Calculated properties

According to DFT-PBEsol, Si-site Pb in 2H-silicon carbide (space group P6_3mc, No. 186) (2.78% Pb) has a calculated widest DOS gap near the Fermi level EF of 2.109 eV and a calculated occupied-unoccupied gap of 2.109 eV. Measurements on undoped SiC (2H, P63mc) find a band gap of 3.2 eV. At the r2SCAN-L level, Pd3CuZn2 (space group P4/mmm, No. 123) shows a density of states N(E) averaged over approximately EF ± 0.4 eV of 0.284 states/eV per atom. According to DFT-PBEsol, a (100) slab of Ag2Al (space group C2/c, No. 15) (10.6 Å film) has a surface energy of 1.21 J/m^2. According to BLYP, Ta5Ru (space group P4/mmm) has a density of states N(E) averaged over approximately EF ± 0.2 eV of 0.732 states/eV per atom. At the DFT-HSE06 level, Fe5B2Si (space group Fmmm, No. 69) shows a density of states N(E) averaged over approximately EF ± 0.4 eV of 0.272 states/eV per atom, a spin polarisation of the electronic states near the Fermi level of -28.19 % and a largest atomic spin magnetic moment of 2.922 Bohr magnetons. According to DFT (LDA), Si-site Te in FeSi-type ruthenium monosilicide (1 in 16) (remark: doubtful: it includes the strain energy of another functional's geometry) has a substitutional energy of 3.59 eV. At the r2SCAN+SOC level, Ti-site Nb in TiMo3Si2C6 (space group P3m1, No. 156) (1 in 4) shows a substitutional energy of 0.91 eV. At the DFT-r2SCAN level, a (010) slab of CoNiGe2 (space group Pmn2_1, No. 31) (10.6 Å film) shows a surface energy of 2.39 J/m^2. According to DFT-r2SCAN, a (10-10) slab of RhAuSn2 (space group P-3m1, No. 164) (10.8 Å film) has a density of states N(E) averaged over approximately EF ± 0.2 eV of 0.467 states/eV per atom. At the DFT-r2SCAN level, W3S7O2 (space group Cmmm) shows a calculated VBM–CBM gap of 0.00 eV. According to DFT-HSE06, the (110) surface of Ga2SnTe (space group I-42d) (6.5 Å film) has a calculated smallest valence-to-conduction band gap at the same k-point of 0.605 eV. According to DFT-HSE06, a neutral Pd antisite on the Cu site in Pd5CuAs (space group P4/mmm, No. 123) (28-atom cell) has a density of states N(E) averaged over approximately EF ± 0.4 eV of 0.371 states/eV per atom. According to r2SCAN+D3(BJ), Zn substituting for Al in ScIn2AlN4 (space group P2/m) (1 in 4) (remark: doubtful: it includes the strain energy of another functional's geometry) has a substitutional energy of 3.41 eV. According to DFT-HSE06, the (010) surface of NaO (space group Immm) (14.5 Å film) has a calculated VBM–CBM gap of 3.01 eV. According to DFT-PBEsol, a neutral Si vacancy (site 3 of 3) in Ti4Si3Ge (space group P2/m) (32-atom cell, from the pure elements) has a formation energy E_f of 2.41 eV. According to r2SCAN+SOC, a (110) slab of BaSr2Zn (space group P4/mmm, No. 123) (11.2 Å film) has a vacuum work function of 2.49 eV. According to r2SCAN+rVV10, delta-Sb2Te has an a of 4.313 Å and a c-axis lattice parameter of 17.78 Å. When it is measured, a = 4.272, c = 17.633 Å. At the PBEsol+SOC level, L21 TiCo2Al shows a density of states N(E) averaged over approximately EF ± 0.4 eV of 0.586 states/eV per atom, a largest atomic spin magnetic moment of 0.572 Bohr magnetons and a magnitude of the largest atomic orbital magnetic moment of 0.014 Bohr magnetons. In the lab, it shows an ordered moment of 0.35 μB (for Co). At the DFT-r2SCAN level, O-site N (site 6 of 6) in MnI2O6 (space group P2_1, No. 4) (4.17% N) (remark: not the ground state) shows an a of 5.565 Å, a unit cell dimension b of 5.059 Å, a c-axis lattice parameter of 9.611 Å, an average distance from the dopant atom to the nearest neighboring atom of 1.881 Å and a change in average atomic volume of -1.288 %. At the MS-B86bl level, Y2CrPt3Si4 (space group P-4m2, No. 115) shows a density of states N(E) averaged over approximately EF ± 0.4 eV of 0.359 states/eV per atom, a spin polarisation of the electronic states near the Fermi level of -2.51 % and a largest atomic spin magnetic moment of 2.782 Bohr magnetons. According to DFT-r2SCAN, Pb2Bi2AsPO10 (space group P1, No. 1) (remark: doubtful) has a directionally averaged hole effective mass (harmonic mean) of 3.233 m0. According to DFT-HSE06, the (110) surface of V4W3Cr (space group P4/mmm) (8.5 Å film) has a calculated VBM–CBM gap of 0.00 eV. At the DFT-PBEsol level, YRu4As6P6 (space group R-3) shows an E_f of -0.56 eV per atom. According to PBEsol+DMFT, Fe2PtAu (space group P4/mmm, No. 123) has a largest long-lived d-shell local moment in the paramagnetic state of 2.622 Bohr magnetons and a max. instantaneous d moment of 2.813 Bohr magnetons. At the WC level, YScPd2Ga2 (space group P-3m1, No. 164) shows a density of states N(E) averaged over approximately EF ± 0.2 eV of 0.591 states/eV per atom. At the DFT-PBEsol level, Hf2Ag7Au (space group Amm2, No. 38) (remark: doubtful: it relaxed to a cell whose proportions differ from the given one's by over 8%) shows an E_f of -0.02 eV per atom. At the DFT-r2SCAN level, Pd-site Ni (site 3 of 3) in Ti4Pd5Zn (space group P4/mmm, No. 123) (1 in 20) (remark: doubtful: the cells may be in different spin or electronic states, so their differences needn't come from the stated change) shows a substitutional energy of -0.22 eV. According to DFT-r2SCAN, a (10-10) slab of YPt2Ge (space group P6_3/mmc, No. 194) (15.0 Å film) has a vacuum work function of 3.68 eV. According to PBEsol+DMFT, MnBi2Se4 (space group I4_1/amd, No. 141) has a largest long-lived d-shell local moment in the paramagnetic state of 4.727 Bohr magnetons and a max. instantaneous d moment of 4.758 Bohr magnetons. According to DFT-r2SCAN, In-site Pb (site 1 of 2) in In2GaAl3P6 (space group P3m1, No. 156) (1 in 6) has an a of 3.958 Å, a c-axis lattice parameter of 19.75 Å, an average nearest-neighbor distance at the 4-coordinate dopant site of 2.658 Å and a change in average atomic volume of 1.075 %. At the r2SCAN+rVV10 level, Be4CoAl (space group F-43m, No. 216) shows a calculated widest DOS gap near the Fermi level EF of 0.568 eV and a calculated occupied-unoccupied gap of 0.568 eV. At the DFT-r2SCAN level, a (001) slab of RuNiGeSi (space group P2_1, No. 4) (9.3 Å film) shows a vacuum work function of 4.47 eV.